Calculated properties

rubidium tin bromide (space group R-3m) was studied in SevenNet-0 (machine-learned potential), where its mean atomic volume equals 40 Å3/atom.

As measured, LiBr (Fm-3m) has a volume of 20.81 Å³/atom (diffraction). Within DFT (LDA), rock-salt LiBr (space group Fm-3m) is found to have a mean atomic volume of 19 Å3/atom.

Experiment gives ScN (Fm-3m) a volume of 10.94 Å³/atom (diffraction). Within DFT-PBE, zinc-blende scandium nitride (space group F-43m) is found to have a mean atomic volume of 15 Å3/atom.

aluminum tantalum vanadium oxide (Al2TaVO8) (space group I-4) was studied in DFT-PBEsol, where its mean atomic volume equals 9 Å3/atom.

Within MACE-MPA-0 (machine-learned potential), ordered Mg0.5Zn0.5O (space group Pm) is found to have a mean atomic volume of 12 Å3/atom.

K2NaCl3 (space group I4/mmm) was studied in DFT-PBE, where its mean atomic volume equals 30 Å3/atom.

Hf2TiSi3O12 (space group P2) was studied in DFT-PBEsol, where its mean atomic volume equals 16 Å3/atom.

Within DFT-PBEsol, MnSiSb2 (space group P3m1) is found to have a mean atomic volume of 26 Å3/atom.